Calculations on Cu substituting for Pd (site 2 of 2) in Co4Pd3 (C2/m) (16.7% Cu) with DFT (PBEsol) yield a cell length a of 11.05 Å, a b lattice parameter of 2.601 Å, a c-axis length of 6.322 Å, a mean dopant–neighbour distance over the 12 closest atoms of 2.614 Å and a per-atom volume change ΔV/V0 of -1.910 %.
Calculations on Zn at the Cu position in YCu₂Er (Fm3̄m, cubic) (site fraction 1/16) with DFT (PBEsol) (remark: doubtful) yield a cell length a of 6.836 Å, a mean dopant–neighbour distance over the 8 closest atoms of 2.993 Å and a per-atom volume change ΔV/V0 of 0.495 %.
With DFT (PBE), we obtain for Sn at the Al position in ordered In₀.₅Al₀.₅Sb (P3m1, trigonal) (-1.2% (0001) epitaxial strain, dopant fraction 1/9) a cell length a of 4.477 Å, a c-axis length of 7.572 Å, a mean dopant–neighbour distance over the 4 closest atoms of 2.903 Å and a per-atom volume change ΔV/V0 of 0.926 %.
With DFT (PBEsol), we obtain for Nb at the W position in ordered W₀.₅Mo₀.₅O₃ (Cmcm, orthorhombic) (site fraction 1/4) a cell length a of 7.565 Å, a b lattice parameter of 7.901 Å, a c-axis length of 7.532 Å, a mean dopant–neighbour distance over the 5 closest atoms of 1.930 Å and a per-atom volume change ΔV/V0 of 0.901 %.
Calculations on ordered Sn₀.₅Ge₀.₂₅Si₀.₂₅ (R3m, rhombohedral) with DFT (r2SCAN) yield a cell length a of 4.271 Å and a c-axis length of 21.34 Å.
With DFT (PBEsol), we obtain for S at the N position (site 2 of 4) in ordered Sc₀.₈₇₅Al₀.₁₂₅N (C2/m, monoclinic) (site fraction 1/16) a cell length a of 13.76 Å, a b lattice parameter of 3.164 Å, a c-axis length of 10.47 Å, a mean dopant–neighbour distance over the 6 closest atoms of 2.391 Å and a per-atom volume change ΔV/V0 of 3.074 %.
With DFT (PBEsol), we obtain for In₂Al₅AsSb₆ (P1, triclinic) a cell length a of 4.379 Å, a b lattice parameter of 9.761 Å and a c-axis length of 10.70 Å.
Calculations on Hf substituting for Zr in C15 ZrV2 (Fd-3m) (25% Hf) with DFT (PBEsol) yield a cell length a of 7.247 Å, a mean dopant–neighbour distance over the 16 closest atoms of 3.026 Å and a per-atom volume change ΔV/V0 of -0.391 %.
With DFT (PBE), we obtain for a (101̄0)-oriented film of cobalt (≈11-Å-thick layer) a cell length a of 2.493 Å, a b lattice parameter of 4.023 Å, a mean nearest-neighbour distance of 2.445 Å and a thickness between the outermost atoms of 9.179 Å.
With DFT (r2SCAN), we obtain for P substituting for As (8-fold site) in Hf2SiAs3 (P-4m2) (1 in 12) a cell length a of 3.627 Å, a c-axis length of 8.158 Å, a mean dopant–neighbour distance over the 8 closest atoms of 2.659 Å and a per-atom volume change ΔV/V0 of -0.976 %.
Calculations on Co2Cu (P-3m1) with DFT (PBEsol) yield a cell length a of 2.465 Å, a c-axis length of 6.108 Å, a ρ of 9.376 g/cm^3, a mean nearest-neighbour distance of 2.412 Å and a separation of the closest pair of atoms of 2.386 Å.
With DFT (PBEsol), we obtain for Ge at the Bi position (site 1 of 2) in ScBi₂GaO₆ (R3, rhombohedral) (site fraction 1/8) a cell length a of 5.602 Å, a c-axis length of 14.04 Å, a mean dopant–neighbour distance over the 6 closest atoms of 2.252 Å and a per-atom volume change ΔV/V0 of -0.344 %.
With rev-vdW-DF2, we obtain for NiIBr (R3m, rhombohedral) a cell length a of 3.797 Å, a c-axis length of 18.75 Å, a ρ of 5.649 g/cm^3, a mean nearest-neighbour distance of 2.619 Å and an average interlayer spacing of 6.251 Å.
Calculations on Sb at the Si position in silicon dioxide (I4/mcm, tetragonal) (site fraction 1/8) with r²SCAN+D3(BJ) yield a cell length a of 5.663 Å, a c-axis length of 4.796 Å, a mean dopant–neighbour distance over the 4 closest atoms of 2.020 Å and a per-atom volume change ΔV/V0 of 3.822 %.
Calculations on Ba2ZrPbO6 (P4/mmm) with DFT (r2SCAN) yield a cell length a of 4.250 Å, a c-axis length of 8.459 Å, a ρ of 7.273 g/cm^3, a mean nearest-neighbour distance of 2.282 Å and a mean interatomic distance between lead and its 6 nearest neighbouring atoms of 2.136 Å.
Calculations on TaSnS2Se2 (Pm) with PBE+D3(BJ) yield a cell length a of 5.809 Å, a b lattice parameter of 3.588 Å and a c-axis length of 6.623 Å.
With DFT (PBE), we obtain for silver(I) sulfide (Cmcm, orthorhombic) a cell length a of 4.602 Å, a b lattice parameter of 7.419 Å, a c-axis length of 7.956 Å, a ρ of 6.060 g/cm^3, a mean nearest-neighbour distance of 2.445 Å and a separation of the closest pair of atoms of 2.403 Å. Experimentally, Ag2S (argentite) has a density of 7.04 g/cm³ (given as specific gravity, natural mineral).
Calculations on Sb at the Se position (site 3 of 3) in TeSe₅ (C2, monoclinic) (dopant: Sb, 5%) with PBE+D3(BJ) yield a cell length a of 7.118 Å, a b lattice parameter of 4.051 Å, a c-axis length of 10.58 Å, a mean dopant–neighbour distance over the 2 closest atoms of 2.678 Å and a per-atom volume change ΔV/V0 of -0.488 %.
Calculations on Y₂Ge₂Te₅ (P3̄m1, trigonal) with rVV10 yield a cell length a of 4.364 Å and a c-axis length of 17.57 Å.
With DFT (PBEsol), we obtain for Cd at the Ga position in Ga₂S₂Te (I4₁md, tetragonal) (site fraction 1/12) a cell length a of 7.095 Å, a c-axis length of 10.28 Å, a mean dopant–neighbour distance over the 4 closest atoms of 2.593 Å and a per-atom volume change ΔV/V0 of 1.436 %.
With DFT (PBE), we obtain for sodium iron arsenide (P4/nmm, tetragonal) a cell length a of 3.955 Å and a c-axis length of 6.978 Å. Measurements on it find a = 3.949, c = 7.04 Å (tetragonal, powder, diffraction).
With DFT (r2SCAN), we obtain for Bi at the Se position (next to 1 Cd and 3 Hg) in ordered Cd₀.₅Hg₀.₅Se (Pmn2₁, orthorhombic) (dopant: Bi, 12.5%) a cell length a of 4.283 Å, a b lattice parameter of 8.715 Å, a c-axis length of 6.449 Å, a mean dopant–neighbour distance over the 4 closest atoms of 2.833 Å and a per-atom volume change ΔV/V0 of 2.736 %.
With PBE+D3(BJ), we obtain for bismuth(III) telluride (R3̄m, rhombohedral) a cell length a of 4.384 Å, a c-axis length of 30.12 Å, a ρ of 7.957 g/cm^3, a mean nearest-neighbour distance of 3.102 Å and an average interlayer spacing of 10.04 Å. When it is measured, a = 4.38, c = 30.45 Å (tetradymite, 298 K) and the density is 7.86 g/cm³ (trigonal).
Calculations on alpha-gallium orthophosphate with DFT (PBE) yield a cell length a of 5.010 Å, a c-axis length of 11.26 Å, a ρ of 3.353 g/cm^3, a mean nearest-neighbour distance of 1.596 Å and a mean interatomic distance between gallium and its 4 nearest neighbouring atoms of 1.844 Å. Experiment gives GaPO4 (P3121) a = 4.899, c = 11.034 Å (293 K, diffraction) and a density of 3570 kg/m³, or 3.57 g/cm³.